{"formula": "1T-TiS2", "sg": "P-3m1", "xc": "HSEsol", "theoretical widest gap near the Fermi level [eV]": 0.548, "theoretical gap between filled and empty levels [eV]": 0.548, "experiment": "band gap 0.3 eV (CdI2 type, single crystal)"}
{"formula": "orthorhombic Rb2PdSSe (100)", "sg": "Imm2", "case": "5.6 Å slab", "xc": "r2SCAN", "surface energy [J/m2]": 0.7}
{"formula": "orthorhombic ordered In0.8Al0.2P0.2Sb0.8 (100)", "sg": "Imm2", "case": "6.7 Å slab", "xc": "HSE06", "theoretical band gap [eV]": 0.8}
{"formula": "orthorhombic ordered In1.5Al1.5BN4", "sg": "Cmm2", "case": "point defect V_Al (q = 0) (site 2 of 2), 32-site supercell", "xc": "r2SCAN", "mean outward shift of the defect site's first shell of neighbours [Å]": 0.256, "largest shift of a host atom [Å]": 0.307}
{"formula": "InGa4As4Sb", "sg": "Imm2", "case": "(100) surface, 8.3 Å film", "xc": "optB88-vdW", "theoretical smallest direct gap [eV]": 0.741}
{"formula": "rhombohedral MoS2", "case": "point defect I_S (site 2 of 2), 1 out of 32", "xc": "GAM", "theoretical widest gap near the Fermi level [eV]": 0.792, "theoretical gap between filled and empty levels [eV]": 0.000}
{"formula": "Hf3RhCo2", "sg": "P4/mmm", "xc": "PBEsol", "remark": "doubtful", "largest spin moment on one atom [μB]": 0.483}
{"formula": "rhombohedral CuSbF6", "sg": "R-3", "xc": "HSE03", "largest spin moment on one atom [μB]": 0.001}
{"formula": "trigonal TiSn3S6Se2", "sg": "P3m1", "case": "point defect V_S (q = 0) (site 4 of 6), relative to the pure elements, supercell of 36 atoms", "xc": "LDA", "remark": "doubtful: it includes the strain energy of another functional's geometry", "defect formation energy [eV]": 1.4}
{"formula": "orthorhombic ordered In0.5Ga0.5", "sg": "Cmmm", "xc": "r²SCAN+D3(BJ)", "volume [Å³/atom]": 22}
{"formula": "Ni2GaO4", "sg": "I41/amd", "case": "Cu substituting for Ni, 1 in 8", "xc": "r²SCAN+rVV10", "remark": "doubtful", "density of states within about 0.4 eV of the Fermi level [states/eV per atom]": 0.371, "spin polarisation near the Fermi level [%]": 93.14, "net spin moment of the cell [μB]": 9, "largest spin moment on one atom [μB]": 1.421}
{"formula": "SrMn2C2", "sg": "I4/mmm", "case": "(100) surface, 5.3 Å film", "xc": "optB88-vdW", "work function [eV]": 3.3}
{"formula": "RbO3", "sg": "P21/c", "xc": "PBEsol", "lattice constant a [Å]": 6.579, "lattice constant b [Å]": 5.656, "lattice constant c [Å]": 8.866, "density [g/cm³]": 3.200, "mean distance to the nearest neighbour [Å]": 1.738, "β of the conventional cell [°]": 122.9, "experiment": "a = 6.441 Å (single crystal, 248 K, single-crystal X-ray diffraction, on the paper's own axes)"}
{"formula": "cubic Na3NbSe4", "sg": "I-43m", "case": "point defect Nb_Na (q = 0), relative to the pure elements, supercell of 32 atoms", "xc": "HSE06", "remark": "doubtful: it includes the strain energy of another functional's geometry", "defect formation energy [eV]": 2.8}
{"formula": "CuV2O6", "sg": "P-1", "case": "(110) surface, 9.6 Å film", "xc": "HISS", "largest spin moment on one atom [μB]": 0.805}
{"formula": "MgV4O10", "sg": "P-1", "case": "neutral V vacancy (6-fold site), 30-atom cell", "xc": "r²SCAN+D3(BJ)-ATM", "theoretical widest gap near the Fermi level [eV]": 1.943, "theoretical gap between filled and empty levels [eV]": 1.943}